[rev-vdW-DF2] Zr4Ta [P-1]: density of states N(E) averaged over approximately EF ± 0.4 eV = 1.562 states/eV per atom
[LDA] Cu2ZrTe3 [#12]: density of states N(E) averaged over approximately EF ± 0.4 eV = 0.133 states/eV per atom
[LDA] CaCd4Se4Te [Cm]: density of states N(E) averaged over approximately EF ± 0.4 eV = 0.294 states/eV per atom
[HSE06] Mn2CoPt9 [P-3m1] (remark: not the ground state): density of states N(E) averaged over approximately EF ± 0.4 eV = 0.560 states/eV per atom, degree of spin polarisation around EF = -1.54 %, largest atomic spin magnetic moment = 4.338 μ_B
[PBEsol] MnFeSi8 [Cmmm]: density of states N(E) averaged over approximately EF ± 0.4 eV = 0.454 states/eV per atom, degree of spin polarisation around EF = -5.07 %, Hill-averaged shear modulus GH = 80.52 GPa, VRH Young's modulus = 204.9 GPa, Γ-point frequency of the computational cell's topmost phonon branch = 446.2 1/cm, largest atomic spin magnetic moment = 0.283 μ_B
[r²SCAN] V2Mn3 [#69]: density of states N(E) averaged over approximately EF ± 0.4 eV = 0.916 states/eV per atom
[vdW-DF-cx] HfMo2PtS8 [#12]: density of states N(E) averaged over approximately EF ± 0.4 eV = 0.506 states/eV per atom
[r²SCAN] Ti3O [R-3c]: density of states N(E) averaged over approximately EF ± 0.4 eV = 0.672 states/eV per atom, Γ-point frequency of the computational cell's topmost phonon branch = 537.8 1/cm
[r²SCAN] Sc2SiSe [#12]: density of states N(E) averaged over approximately EF ± 0.4 eV = 0.234 states/eV per atom, Γ-point frequency of the computational cell's topmost phonon branch = 350.4 1/cm
[LDA] Ag2TiInO4 [#12] (remark: not the ground state): density of states N(E) averaged over approximately EF ± 0.4 eV = 0.430 states/eV per atom, largest atomic spin magnetic moment = 0.376 μ_B
[revTPSS] In2Al4N5P [#156]: density of states N(E) averaged over approximately EF ± 0.4 eV = 0.058 states/eV per atom
[r2SCAN+D3(BJ)] P4Se3O4 [#38]: density of states N(E) averaged over approximately EF ± 0.4 eV = 0.317 states/eV per atom
[LDA] Hf2VPd2 [#139]: density of states N(E) averaged over approximately EF ± 0.4 eV = 0.865 states/eV per atom, degree of spin polarisation around EF = -3.16 %, largest atomic spin magnetic moment = 1.860 μ_B
[SCAN] Al2Ga2N2AsSb [Pmm2]: density of states N(E) averaged over approximately EF ± 0.4 eV = 0.161 states/eV per atom
[HSE06] Ge5C [P-6m2], on the lattice of Si5C: density of states N(E) averaged over approximately EF ± 0.4 eV = 0.105 states/eV per atom
[optB88-vdW] indium (In) [#63]: density of states N(E) averaged over approximately EF ± 0.4 eV = 0.479 states/eV per atom, isotropically averaged Drude plasma energy = 9.066 eV, direction-averaged ρλ = 8.342 10⁻¹⁶ Ω m²; vs experiment: In (I4/mmm): plasma energy = 10.9 eV (unrestricted Drude plus two-Lorentz fit)
[PBEsol] YRh2AlGa [#42]: density of states N(E) averaged over approximately EF ± 0.4 eV = 0.482 states/eV per atom, Γ-point frequency of the computational cell's topmost phonon branch = 363.3 1/cm, mixing energy relative to YRh2Ga2 and YRh2Al2 in the I4/mmm structure = -6.711 meV per atom
[r²SCAN] Mg6Tl2N [#225]: density of states N(E) averaged over approximately EF ± 0.4 eV = 0.371 states/eV per atom
[optB88-vdW] Hf2WPd [#65]: density of states N(E) averaged over approximately EF ± 0.4 eV = 0.695 states/eV per atom
[r²SCAN] InRuIrSn [#44]: density of states N(E) averaged over approximately EF ± 0.4 eV = 0.546 states/eV per atom, Γ-point frequency of the computational cell's topmost phonon branch = 199.3 1/cm
[HSE06+D3(BJ)] ordered TaSnS3.5Se0.5 [#156], [11-20] axis strained uniaxially by -0.75%: density of states N(E) averaged over approximately EF ± 0.4 eV = 0.233 states/eV per atom, elastic strain energy = 0.468 meV per atom, applied uniaxial stress (σ > 0 for tension) = -1.103 GPa
[PBEsol] InGa2N2As [Imm2]: density of states N(E) averaged over approximately EF ± 0.4 eV = 0.161 states/eV per atom
[HSE06] La6AsP3Se2 [#5], +2.4% biaxial (100) strain at constant perpendicular cell length: density of states N(E) averaged over approximately EF ± 0.4 eV = 0.289 states/eV per atom, elastic strain energy = 16.60 meV per atom, direction-averaged in-plane stress σip (positive for tension) = 3.760 GPa
[AM05] Zr3Ta6B2C [#12]: density of states N(E) averaged over approximately EF ± 0.4 eV = 0.652 states/eV per atom
[MS-B86bl] Hf6CNO [P312]: density of states N(E) averaged over approximately EF ± 0.4 eV = 0.671 states/eV per atom, mixing energy relative to Hf6N2O and Hf6C2O in the P-31m structure = -1.672 meV per atom
[HSE06] ordered La3P2Se0.5S0.5 [#12]: density of states N(E) averaged over approximately EF ± 0.4 eV = 0.240 states/eV per atom, mixing energy relative to La3P2S and La3P2Se in the P-3m1 structure = 2.668 meV per atom
[vdW-DF-C09] LaAg2Au2 [#71]: density of states N(E) averaged over approximately EF ± 0.4 eV = 0.403 states/eV per atom, Γ-point frequency of the computational cell's topmost phonon branch = 216.6 1/cm
[AM05] MgCuAl [#74]: density of states N(E) averaged over approximately EF ± 0.4 eV = 0.260 states/eV per atom
[TM] Ca3NbO4 [#13]: density of states N(E) averaged over approximately EF ± 0.4 eV = 0.177 states/eV per atom
[HSE06] SrIn5Pd2 [#71]: density of states N(E) averaged over approximately EF ± 0.4 eV = 0.291 states/eV per atom
[TM] BaSr2Cu3O6 [#12]: density of states N(E) averaged over approximately EF ± 0.4 eV = 0.204 states/eV per atom
[r2SCAN+rVV10] Fe2PdPtNi4B4 [#38]: density of states N(E) averaged over approximately EF ± 0.4 eV = 0.638 states/eV per atom, degree of spin polarisation around EF = -32.94 %, largest atomic spin magnetic moment = 2.756 μ_B